Calculated properties

At the r²SCAN level, BeSnP2 (space group I-42d) (temperature: 300, grain: 20) shows a lattice thermal conductivity along c at 300 K by the Boltzmann equation in r2SCAN of 33.10 W/(m K).
According to r²SCAN, Ti5MgN6 (space group #12) has a calculated band gap of 0.0 eV.
According to HSE, Ge3SeS2 (space group #156) has a calculated least direct gap of 0.96 eV.
At the r²SCAN+U level, Mn3Ta6O11 (space group P-3m1) shows a density of 9.67 g/cm³ and an energy above competing phases of 28 meV/atom.
At the Boltzmann equation in PET-MAD, on a structure that the potential relaxed and DFT didn't level, NiBiAg3O6 (space group #5) (temperature: 300) shows a share of the lattice thermal conductivity that is tunnelling between modes at 300 K by the Boltzmann equation in a learned potential of 3.79 %, a share of the heat-carrying phonons' scattering that is by four-phonon collisions at 300 K by the Boltzmann equation in a learned potential of 14.5 %, a free path beyond which half of the heat is carried at 300 K by the Boltzmann equation in a learned potential of 22.8 nm, a lattice thermal conductivity along a at 300 K by the Boltzmann equation in a learned potential of 2.95 W/(m K), a lattice thermal conductivity along b at 300 K by the Boltzmann equation in a learned potential of 2.85 W/(m K) and a lattice thermal conductivity along c at 300 K by the Boltzmann equation in a learned potential of 7.40 W/(m K).
According to r²SCAN+rVV10, Zn2Mg2Te3I2 (space group #119) has a shear modulus of 12 GPa and a Young's modulus of 30 GPa.
According to r²SCAN+rVV10, AuAgK (space group #51) has a net magnetic moment of 0.0 μB/atom.
According to r²SCANh, Li2Ta2OSeF8 (space group P4/n) has a calculated band gap of 4.0 eV.
At the DD-r²SCANH level, CaV4O11 (space group C2/m) shows a calculated band gap of 4.7 eV.
According to HSE, GeSi2N4 (space group R-3) has a lattice thermal conductivity along a at 300 K by the Boltzmann equation in HSE06 of 58.37 W/(m K), a lattice thermal conductivity along b at 300 K by the Boltzmann equation in HSE06 of 58.37 W/(m K), a lattice thermal conductivity along c at 300 K by the Boltzmann equation in HSE06 of 104.39 W/(m K), a free path beyond which half of the heat is carried at 300 K by the Boltzmann equation in HSE06 of 498.6 nm, a mean lattice thermal conductivity with one isotope of each element at 300 K by the Boltzmann equation in HSE06 of 79.95 W/(m K) and a share of the heat-carrying phonons' scattering that is by four-phonon collisions at 300 K by the Boltzmann equation in HSE06 of 2.0 %.
At the r²SCAN level, TiHf3Pb4O12 (space group #8) shows a density of 9.52 g/cm³ and a cohesive energy of 6.16 eV/atom.
According to TASK, Mg2SeS (space group R-3m) has a calculated excess of the least direct gap over the band gap in TASK of 0.78 eV.
At the r²SCAN level, InTb2Ge2 (space group #127) shows a volume of 23 Å³/atom. Experimentally, InTb2Ge2 (P4/mbm) has a volume of 22.50 Å³/atom (120 K, diffraction).
According to r²SCAN, TiScH6 (space group #166) has a formation energy of -0.3 eV/atom.
At the r²SCAN level, CrZnO4 (space group #63) shows a bulk modulus of 80 GPa.
At the Boltzmann equation in r²SCAN+rVV10 level, Zn3MgS4 (space group #215) (temperature: 300) shows a mean lattice thermal conductivity in r2SCAN with dispersion forces at 300 K of 20.8 W/(m K), a lattice thermal conductivity in its worst direction at 300 K by the Boltzmann equation in r2SCAN of 20.84 W/(m K), a ratio of the best direction's lattice thermal conductivity to the worst's at 300 K by the Boltzmann equation in r2SCAN of 1.00, a mean width of the phonons, as a share of their frequency, at 300 K by the Boltzmann equation in r2SCAN of 1.41 % and a share of the lattice thermal conductivity that is tunnelling between modes at 300 K by the Boltzmann equation in r2SCAN of 1.14 %.